At the HSE06 level, hexagonal Cd5Au [P-62m] shows a minimum optical phonon frequency ω_min at the Γ point (imaginary modes negative) of 52.83 cm-1.
At the CHGNet 0.3.0 (machine-learned potential) level, orthorhombic Al3Ni5 [Cmmm] (+3% biaxial strain in the (010) plane, other dimensions held) (remark: doubtful: it relaxed to a cell whose proportions differ from the given one's by over 8%) shows a minimum optical phonon frequency ω_min at the Γ point (imaginary modes negative) of 37.00 cm-1.
According to PBEsol, tetragonal Al2LiHf3 [P4/mmm] has a minimum optical phonon frequency ω_min at the Γ point (imaginary modes negative) of 52.38 cm-1.
At the PBEsol level, monoclinic LaAcCs2TeS3 [Pm] (on the lattice of Cs2AcLaSeS3) shows a minimum optical phonon frequency ω_min at the Γ point (imaginary modes negative) of 38.97 cm-1, an average high-frequency dielectric constant of 5.395 and an orientationally averaged refractive index in the long-wavelength limit of 2.323.
According to PBEsol, monoclinic InScRbCsO4 [P2/m] (on the lattice of CsRbTlInO4) has a minimum optical phonon frequency ω_min at the Γ point (imaginary modes negative) of -32.23 cm-1, an average high-frequency dielectric constant of 4.448 and an orientationally averaged refractive index in the long-wavelength limit of 2.109.
At the PBEsol level, t-ZrO2 (-2% uniaxial strain along [001]) shows a minimum optical phonon frequency ω_min at the Γ point (imaginary modes negative) of 135.9 cm-1, a mean κ_lat (T = 300 K) of 6.738 W/(m K), a κL (⊥ c, 300 K) of 7.431 W/(m K), a c-axis lattice thermal conductivity at 300 K of 5.352 W/(m K) and an average lattice thermal conductivity of the isotopically pure crystal at 300 K of 6.766 W/(m K). Measurements on unstrained ZrO2 (P42/nmc) find a thermal conductivity of 2.3 W/(m K) (TZP ceramic). Measurements on unstrained ZrO2 (tetragonal (Y-TZP), P42/nmc) find a thermal conductivity of 3 W/(m K) (ceramic, yttria-stabilised). Measurements on unstrained ZrO2 (tetragonal, P42/nmc) find a thermal conductivity of 2.5 W/(m K) (ceramic, 293 K, Y2O3-stabilised (Y-TZP)).
At the PBEsol level, tetragonal TaLuO4 [I41/a] (on the lattice of LuVO4) shows a minimum optical phonon frequency ω_min at the Γ point (imaginary modes negative) of 56.80 cm-1, an average high-frequency dielectric constant of 4.878, an orientationally averaged refractive index in the long-wavelength limit of 2.209 and an optical birefringence (extraordinary minus ordinary) of -0.016. Experiment gives unstrained TaLuO4 (M'-type fergusonite, P2/a, P2/c) an electronic permittivity of 4.18 (ceramic, 300 K, infrared reflectivity fit).
At the r2SCAN level, tetragonal Hf4Sr3BaO12 [P4/mmm] (on the lattice of BaSr3Ti4O12) shows a minimum optical phonon frequency ω_min at the Γ point (imaginary modes negative) of -35.75 cm-1, an average high-frequency dielectric constant of 4.220, an orientationally averaged refractive index in the long-wavelength limit of 2.054 and an optical birefringence (extraordinary minus ordinary) of -0.001.
At the PET-MAD-S 1.6 (machine-learned potential) level, hexagonal Ga4SrBa3Si4 [P-6m2] (-0.75% uniaxial strain along [0001]) shows a minimum optical phonon frequency ω_min at the Γ point (imaginary modes negative) of -36.94 cm-1.
According to PBEsol, orthorhombic FeCrB2 [Amm2] has a minimum optical phonon frequency ω_min at the Γ point (imaginary modes negative) of 259.6 cm-1.
According to r2SCAN, orthorhombic AgSr2 [Pnnm] has a minimum optical phonon frequency ω_min at the Γ point (imaginary modes negative) of 40.60 cm-1.
According to r2SCAN, orthorhombic Ta3TiSi2 [Fmm2] (+1.5% biaxial strain in the (001) plane) has a minimum optical phonon frequency ω_min at the Γ point (imaginary modes negative) of 109.5 cm-1.